Simulation summary

| Compound | Space group | System | Theory | Cell volume per atom [A^3/atom] | expt. |
|---|---|---|---|---|---|
| tetragonal Cd$_3$SnSeTe$_3$ | P4/mmm, #123 | - | OFR2 | 27.0 | - |
| TeSe2 | R-3m | - | optPBE-vdW | 29.6 | - |
| Ga4As2BiP | I-4 | +0.8% biaxial strain in the (110) plane | r2SCAN | 24.4 | - |
| trigonal RaInO$_6$I | P312, #149 | - | PBEsol | 16.7 | - |
| Sc4Al3GaO12 | P-1 | - | r2SCAN | 9.5 | - |
| tetragonal SrRhGe$_3$ | I4mm, #107 | - | PET-OMat-S (machine-learned potential) | 20.6 | - |
| Ti3SnO8 | Immm | - | PBEsol | 10.8 | - |
| orthorhombic La$_2$Ir$_2$Ni | Immm, #71 | (001)-plane biaxial strain: +1.5% | PBEsol | 20.7 | - |
| tetragonal BiAlO$_3$ | P4mm, #99 | at 10 GPa | HSE06 | 10.4 | - |
| tetragonal Ti$_2$Pt | I4/mmm, #139 | - | HSE06 | 15.7 | - |
| trigonal CoPdNi$_4$ | P3m1, #156 | +2.4% uniaxial deformation along [11$\bar{2}$0] | PBEsol | 11.3 | - |
| orthorhombic Ti$_3$Ir$_2$NiInAl$_2$ | Amm2, #38 | - | PBEsol | 15.1 | - |
| PdCuZn4 | C2/m | - | PET-OMat-S (machine-learned potential) | 14.1 | - |
| monoclinic ordered HgBr$_{1.5}$I$_{0.5}$ | Cm, #8 | - | BEEF-vdW | 42.2 | - |
| C15 NbCo$_2$ | - | +3% uniaxial deformation along [111] | HSE12s | 12.5 | unstrained NbCo2 (Fd-3m): volume = 12.95 Å³/atom (diffraction) |
| orthorhombic ordered BaS$_{0.25}$Se$_{0.75}$ | Cmmm, #65 | (100)-plane biaxial strain: +2.4% | r²SCAN+SOC | 36.9 | - |
| monoclinic TiSn$_2$Se$_6$ | C2/m, #12 | -2.4% uniaxial deformation along [010] | r²SCAN+D3(BJ) | 24.9 | - |
| HfSeH2 | R-3m | -2% biaxial strain in the (0001) plane | rVV10 | 12.7 | - |
| α-Rh$_2$As | - | - | HSE12 | 15.0 | - |
| orthorhombic Br$_4$ICl$_3$ | Imm2, #44 | - | PET-OMAD-S+D3(BJ) (machine-learned potential) | 27.8 | - |
| trigonal ZrTiSnSe$_6$ | P3m1, #156 | +1.5% uniaxial deformation along [0001] | rVV10 | 25.6 | - |
| orthorhombic HgCd$_4$Se$_4$Te | Imm2, #44 | - | HSE06 | 30.3 | - |
| cubic PtCd$_2$ | Fm$\bar{3}$m, #225 | - | r2SCAN | 21.6 | - |
| tetragonal silver(I) perrhenate (AgReO$_4$) | I$\bar{4}$, #82 | - | MACE-MPA-0 (machine-learned potential) | 33.5 | AgReO4 (I41/a): volume = 14.18 Å³/atom (297 K, diffraction) |
| rhombohedral Y$_3$ZrCo$_6$Al$_2$ | R3m, #160 | - | PBEsol | 15.0 | - |
| tetragonal Pt$_3$Zn | P4/mmm, #123 | - | rev-vdW-DF2 | 14.8 | Pt3Zn (Pm-3m): volume = 14.75 Å³/atom (diffraction) |
| monoclinic Ca$_3$In$_6$BiSb$_2$ | C2/m, #12 | - | HSE06 | 27.7 | - |
| Cu2B2STe2Se | C2 | - | PET-MAD-S 1.6 (machine-learned potential) | 18.4 | - |
| orthorhombic InGa$_3$AsBi$_3$ | Amm2, #38 | (001)-plane biaxial strain: +1% | LDA | 29.9 | - |
| orthorhombic NbWMoC$_3$ | Amm2, #38 | - | PBEsol | 10.6 | - |
| tetragonal Cu$_2$AlGaS$_4$ | I$\bar{4}$, #82 | - | HSE06 | 18.8 | - |
| hexagonal Ti$_3$Co$_2$Ir$_3$ | P$\bar{6}$2m, #189 | -1.2% uniaxial deformation along [0001] | HISS | 13.3 | - |